Simulation summary

According to TPSS, tetragonal GeBi2Te4 in I-4m2 has a calculated bandgap of 0.0 eV. In the lab, GeBi2Te4 (R-3m) shows a band gap of 0.18 eV. At the GW (G₀W₀@PBEsol) level, rhombohedral GaS in R3m shows a calculated bandgap of 2.3 eV. Experiment gives GaS (3-layer polytype, R3m) a band gap of 2.53 eV (nanostructure, optical). At the PBE0 level, tetragonal CsKPb2I6 in P4/mmm shows a calculated bandgap of 2.6 eV. According to DFT (PBEsol), Zn4Se2STe in Pm (+1.5% biaxial strain in the (010) plane) has a calculated bandgap of 0.5 eV. According to DFT (LDA), hexagonal TaP in P-62m has a calculated bandgap of 0.0 eV. As measured, TaP (I41md) has a band gap of 0 eV (metallic, no gap). At the DFT (PBEsol) level, rhombohedral Sc3GaO6 in R3 (+3% biaxial strain in (11-20), no Poisson relaxation) shows a calculated bandgap of 4.0 eV. According to AM05, Ca2CdZnSe4 in P4/mmm has a calculated bandgap of 0.0 eV. According to GW (G₀W₀@PBE), Mg2AsBr in R3m (at 2 GPa) has a calculated bandgap of 0.9 eV. At the DFT (PBE) level, cubic perovskite CaTiO3 (P = 2.5 GPa) shows a calculated bandgap of 1.8 eV. When CaTiO3 (orthorhombic perovskite, Pnma) at ambient pressure is measured, the band gap is 3.62 eV (powder, 300 K, UV-vis diffuse reflectance). According to r²SCAN+rVV10, Hf2CTe2 in I4/mmm has a calculated bandgap of 0.0 eV. According to DFT (PBE), tetragonal KCs3BrICl2 in P4/mmm has a calculated bandgap of 4.2 eV. According to HSEsol, cuprite (Cu2O) (+1.2% equibiaxial strain in (111)) has a calculated bandgap of 2.0 eV. As measured, unstrained Cu2O (Pn-3m) has a band gap of 2.2 eV (0 K). According to DFT (PBEsol), monoclinic Ag2GaAlO4 in C2/m has a calculated bandgap of 0.2 eV. At the DFT (r2SCAN) level, tetragonal MnCoNiAl in P4mm shows a calculated bandgap of 0.0 eV. According to DFT (r2SCAN), tetragonal ZrNbN2 in P4/mmm (uniaxial strain ε = -3% along [110]) has a calculated bandgap of 0.0 eV. At the optB88-vdW level, orthorhombic Pt7Si4 in Imm2 (P = 8 GPa) shows a calculated bandgap of 0.0 eV. At the HSE06@PBE level, monoclinic Ba2LaNbO6 in C2/m shows a calculated bandgap of 5.0 eV. According to hybrid DFT (HSE06), rhombohedral MgZnSiGeO6 in R3 has a calculated bandgap of 5.3 eV. At the PBE0@PBE level, monoclinic InGa3PAs3 in Pm (uniaxial strain ε = -1.5% along [010]) shows a calculated bandgap of 1.6 eV. According to DFT (PBE), orthorhombic ordered W0.5Mo0.5Se3 in Cmmm has a calculated bandgap of 0.0 eV. At the SCAN level, LuScO3 in R3m (+1.5% uniaxial strain along [0001]) shows a calculated bandgap of 3.5 eV. At the DFT (r2SCAN) level, monoclinic FeCoB2 in P21/m (remark: doubtful) shows a calculated bandgap of 0.0 eV. According to GW (G₀W₀@PBEsol), tetragonal YSc2InN4 in P4mm has a calculated bandgap of 1.3 eV. At the HSEsol level, tetragonal Ba2HgFeS4 in P4/mmm shows a calculated bandgap of 0.0 eV.